Computed values

crystal & system & observed & functional & atomic volume [Å^3/atom] \\
\hline
H4NF Ih & (0001) biaxial strain, ε = +0.5% & unstrained H4NF (P63mc): volume = 10.17 Å³/atom (diffraction) & DFT (LDA) & 10 \\